Calculated properties

Formula  Symmetry  Case  Functional  Remark  Average volume per atom [Å3/atom]  expt.
MgPt2SrTa  I-4m2  -  DFT-PBEsol  -  21.1  -
Pb4S4SeSn  R-3m  biaxially strained by +1% in the (0001) plane  HISS  -  26.8  -
AsGe4P3  I4mm  9 GPa  vdW-DF3-opt1  -  16.8  -
Cd3MgS4  P-43m  -  DFT (r2SCAN)  -  24.7  -
I4Na2Se  I4/mmm  -  DFT (r2SCAN)  -  37.9  -
AsBaHHg  P4/nmm  biaxially strained by -1% in the (001) plane  hybrid DFT (HSE06)  doubtful: it relaxed to a cell whose proportions differ from the given one's by over 8%  23.0  -
PtSiTi  F-43m  6 GPa  SCAN+rVV10  -  16.0  -
Ga2Al3P5  R3m  -  GFN1-xTB (tight binding)  -  21.8  -
Mo2V5  I4/mmm  2.5 GPa  PET-OMAD-S (machine-learned potential)  -  13.4  -
MnAlGe  I4mm  -  PET-OMat-S (machine-learned potential)  -  13.1  MnAlGe (P4/nmm): volume = 15.15 Å³/atom (diffraction)
wurtzite CdTe  P63mc  at 2 GPa  Stillinger-Weber (force field)  -  32.3  CdTe (F-43m) at ambient pressure: volume = 34.01 Å³/atom (diffraction)
CdTe2Zn  Pmc2_1  -  PET-OMat-S (machine-learned potential)  -  32.8  -
AgBaSn3  I4mm  -  hybrid DFT (HSE06)  -  29.0  -
Ti2InC  P63/mmc  -2.25% uniaxial strain along [0001]  hybrid DFT (HSE06)  -  14.6  -
BaHf2O6Pb  Imm2  -  SG4  -  14.2  -
RaSrSTe  R3m  +3% uniaxial strain along [0001]  PET-MAD-S 1.6 (machine-learned potential)  -  36.8  -
K2S2O5  P21/m  -0.75% biaxial strain in the (001) plane  PET-MAD-S 1.6+D3(BJ) (machine-learned potential)  -  16.8  unstrained K2S2O5 (P21/m): volume = 17.50 Å³/atom (diffraction)
Bi2Ca3  P-3m1  -  PET-MAD-S 1.6 (machine-learned potential)  doubtful: it relaxed to a cell whose proportions differ from the given one's by over 8%  36.0  -
GeNiSn  F-43m  -  r2SCAN+rVV10  -  17.5  -
Ta3In  Pm-3n  -  DFT (r2SCAN)  -  18.6  -
Ru3Ta5  Cmmm  -  PET-OMat-S (machine-learned potential)  -  16.4  -
BaCuGaPd  R3m  biaxially strained by -3% in the (0001) plane  AM05  -  21.9  -
AgBaBr3  C2/m  -  DFT-PBEsol  -  32.4  -
CdGeO4Pb  Pmc2_1  -  hybrid DFT (HSE06)  -  13.9  -